Computed values

Calculations on PbSnO2 [R3m] with PBE yield a cell volume per atom of 19.2 Å³ per atom.
With GFN1-xTB (tight binding), we obtain for ordered Ga0.875Al0.125P0.25As0.75 [R3] a cell volume per atom of 21.4 Å³ per atom.
Calculations on ordered W0.75Mo0.25S0.5Se1.5 [P3m1] with PBE+D3(BJ) yield a cell volume per atom of 19.2 Å³ per atom.
With r2SCAN, we obtain for CdHg2Te3 [C2] a cell volume per atom of 32.9 Å³ per atom.
With PBE+D3(BJ), we obtain for WNb3Se7Te [P3m1] (-0.75% equibiaxial strain in (0001)) a cell volume per atom of 21.1 Å³ per atom.
Calculations on ordered Mg0.5Zn0.5O [Cm] with LDA yield a cell volume per atom of 11.6 Å³ per atom.
Calculations on Sr2AsNbTe6 [P-3m1] with MACE-MPA-0 (machine-learned potential) yield a cell volume per atom of 33.2 Å³ per atom.
With PBE, we obtain for SiO2 [P6522] a cell volume per atom of 18.4 Å³ per atom. In experiments on SiO2 (P3121), the volume is 12.62 Å³/atom (diffraction).
With PBE, we obtain for HfPt3Si4 [Pm] (+2.4% uniaxial strain along [100]) a cell volume per atom of 16.5 Å³ per atom.
With PET-MAD-S 1.6 (machine-learned potential), we obtain for ordered GaAs0.2Sb0.8 [R3m] a cell volume per atom of 27.7 Å³ per atom.
With PBE, we obtain for Er2Ta3Mn5B5 [Pmmn] a cell volume per atom of 12.1 Å³ per atom.
With PBEsol, we obtain for PdNiSi2 [Pmn21] a cell volume per atom of 13.3 Å³ per atom.